Calculated properties

formula	symmetry	system	theory	remark	result	measured
monoclinic Ga$_{3}$AlN$_{2}$Sb$_{2}$	Cm	-	DFT (LDA)	-	volume per atom 19.1 A^3/atom	-
rhombohedral CaCu$_{2}$Sn	R$\bar{3}$m	-	r2SCAN+rVV10	doubtful	⟨v$_{F}$⟩ 8.408 10⁵ m/s	-
hexagonal ordered GaTe$_{0.5}$S$_{0.5}$	P6$_{3}$mc	ε$_{biax}$ = +2.4% in the (0001) plane	v2-sregTM	-	calculated band gap 0.92 eV	-
cubic boron phosphide	-	ε$_{biax}$ = -1% in the (110) plane	DFT-r2SCAN	without LO-TO splitting	top zone-centre optical mode 841 1/cm	unstrained BP (zinc blende, F-43m): highest zone-centre phonon = 794 cm⁻¹ (300 K, Raman scattering)
orthorhombic AgTaS$_{3}$	Cmcm	-	PET-OMat-S (machine-learned potential)	-	volume per atom 18.9 A^3/atom	volume = 18.39 Å³/atom (diffraction)
tetragonal CdHg$_{2}$Zn$_{2}$Se$_{5}$	I$\bar{4}$m2	-	DFT-HSE06	-	calculated band gap 0.93 eV	-
monoclinic In$_{2}$TeS$_{4}$	C2/m	ε$_{biax}$ = -2.25% in the (001) plane	HSE06+D3	-	d$_{max}$ from S to its first coordination shell 2.557 Å	-
trigonal RbGaPH	P3m1	-	PBEsol+D3(BJ)+SOC	-	reciprocal of the direction-averaged inverse hole effective mass 0.804 m₀	-
trigonal ordered ZnSe$_{0.5}$Te$_{0.5}$	P3m1	-	r2SCAN+D4	doubtful: it includes the strain energy of another functional's geometry	heat of formation -0.66 eV atom⁻¹	-
Ba4Au	Pm-3m	-	WC	-	calculated band gap 0.00 eV	-
rhombohedral LiTaN$_{2}$	R$\bar{3}$m	-	DFT-PBEsol	-	CBM effective mass 0.50 m₀	-
TaCu5	P-62m	-	r2SCAN+SOC	-	electronic DOS in a window of about ±0.2 eV centered on the Fermi energy 0.398 states/eV per atom	-